Q: What does PBEsol give for beta-Ga2O3 (C2/m)?
A: The volume per atom is 10.7 A^3/atom.
When it is measured, the volume is 10.44 Å³/atom (273 K, diffraction).

Q: What does MACE-MPA-0 (machine-learned potential) give for simple cubic bismuth (Pm-3m)?
A: The bulk modulus is 41 GPa.
As measured, Bi (R-3m) has a bulk modulus of 30 GPa.

Q: What does SevenNet-l3i5 (machine-learned potential) give for FeCoNi (P3m1) (+3% uniaxial strain along [0001])?
A: The volume per atom is 11.0 A^3/atom.

Task: estimate the r2SCAN+rVV10 result for CdGe2SnO5 (P3m1) (in the unit cell of ZnGe2SnO5).
Answer: DOS near EF (about ±0.2 eV) 0.112 states/eV per atom

Q: What does r2SCAN+D4 give for MgCd2ZnS4 (Pm) (+2.4% biaxial strain in the (001) plane)?
A: The static εr is 8.4.

Task: estimate the MACE-MPA-0 (machine-learned potential) result for Sr2RhO2S2 (I4/mmm).
Answer: formation energy from the elements -1.59 eV/atom

Task: estimate the PBE result for Li2VCrO4 (C2/m).
Answer: magnetization M 0.00 μB per atom

Q: What does PBE give for CuAu-ordered GaP0.5As0.5 (-2% (001) biaxial strain)?
A: The total energy per atom referenced to zero strain is 7.014 meV atom⁻¹ and the average of the two in-plane principal stresses (tension taken as positive) is -2.543 GPa.

Q: What does optB86b-vdW give for delta2-molybdenum mononitride?
A: The computed VBM–CBM gap is 0.00 eV.
Experiment gives MoN (P63mc) a band gap of 0 eV (a metal, no gap).

Q: What does PBE give for W4GaS8 (F-43m) (+1.5% biaxial (001) strain at constant perpendicular cell length) (remark: doubtful: the average over energy may be far from the value at the Fermi level itself, and can even change the other way)?
A: The DOS near EF (about ±0.4 eV) is 0.378 states/eV per atom.

Q: What does PBEsol give for 4H-Ba0.5Sr0.5MnO3 (+2% (0001) biaxial strain) (remark: not the ground state)?
A: The a is 5.659 Å, the lattice constant c is 9.014 Å, the theoretical density is 5.723 g/cm3, the average distance from each atom to its closest neighbor is 2.090 Å, the min. O–1NN distance is 1.906 Å and the longest O–neighbour distance in the first coordination sphere is 1.918 Å.

Q: What does PET-OMat-S (machine-learned potential) give for Nb3V3SnGe (Pmm2) (uniaxially strained by -1.6% along [010])?
A: The volume per atom is 16.4 A^3/atom.